First-principles data

Crystal & Symmetry & Case & Theory & Remark & Result & expt. \\
\hline
Mn4Co3Ni & I4/mmm & - & rVV10 & - & V/N 12 Å^3/atom & - \\
CuSnZn2O4 & P2/m & - & r²SCAN & - & heat of formation -1.2 eV atom⁻¹ & - \\
C28H20N2O4 & C2/c & - & r²SCAN+D3(BJ) & - & calculated energy gap 1.2 eV & - \\
CrCa₂SbO₆ & #12 & spins parallel & r²SCAN & - & total magnetic moment per atom 0.3 μ_B/atom & CrCa2SbO6 (P21/c): saturation moment per atom 0.236 μB (powder, 5 K, magnetometry) \\
IrFe₅Si₂ & #115 & - & GGA-PBEsol & - & V/N 11 Å^3/atom & - \\
ZrSnSe2S2 & P-4 & at 4.5 GPa & LDA & - & effective mass of electrons 0.57 m_0 & - \\
AgCu2AsTe4 & I-42m & - & r²SCAN & - & cell length a 6.159 angstrom; lattice parameter c 11.81 angstrom; D_calc 6.081 g/cm^3; mean nearest-neighbour distance 2.593 angstrom & - \\
GaCoNi₂O₆ & #146 & +1% biaxial strain in the (0001) plane & GGA-PBEsol & - & total magnetic moment per atom 0.2 μ_B/atom & - \\
Y₅BSe₄ & #87 & - & HSE & doubtful: it includes the strain energy of another functional's geometry & heat of formation -1.8 eV atom⁻¹ & - \\
BiU₂N₂ & #139 & +2.4% biaxial strain in the (001) plane & GGA-PBEsol & - & total magnetic moment per atom 0.6 μ_B/atom & - \\
Sc2Hf3Fe & P63/mmc & - & GGA-PBEsol & - & V/N 20 Å^3/atom & - \\
TlLi₂AsS₄ & #121 & - & r²SCAN & doubtful: two programs disagree under PBEsol & effective mass of electrons 0.99 m_0 & - \\
Sr2HgSn & Fm-3m & - & r²SCAN & - & cell length a 8.051 angstrom; D_calc 6.295 g/cm^3; mean nearest-neighbour distance 3.486 angstrom & - \\
SnPb₇S₆Se₂ & #10 & -1.5% biaxial strain in the (100) plane & r²SCAN & - & calculated energy gap 0.2 eV & - \\
carbon diselenide & #62 & - & rVV10 & - & calculated energy gap 1.7 eV & - \\
PtFe6Ni7 & P4/mmm & at 1.5 GPa & r²SCAN & - & total magnetic moment per atom 1.6 μ_B/atom & - \\
Fe14CoPt & I4/mmm & - & MACE-MPA-0 (machine-learned potential) & - & lowest zone-centre optic mode frequency (negative when imaginary) 114.0 1/cm & - \\
CuCa₄O₅ & #87 & - & GGA-PBEsol & doubtful: the cells may be in different spin or electronic states, so their differences needn't come from the stated change & calculated energy gap 0.0 eV & - \\
Ta₂NiCo₆Si₂ & #156 & - & HSE & - & heat of formation 0.1 eV atom⁻¹ & - \\
ScTlRb₂Cl₆ & #123 & - & r²SCAN & - & heat of formation -1.9 eV atom⁻¹ & - \\
SnPb₄S₃Se₂ & #139 & at 4 GPa & B3LYP & - & calculated energy gap 0.8 eV & - \\
C₅H₅Cl₃Ti & #11 & at 0.5 GPa & HSE06+D3(BJ) & - & calculated energy gap 3.8 eV & - \\
Cu₂Nb & #71 & - & LDA & - & V/N 13 Å^3/atom & - \\
Au5Ag4Sn & P3m1 & - & optB88-vdW & - & DOS within ~0.2 eV of EF 0.281 states/eV per atom & - \\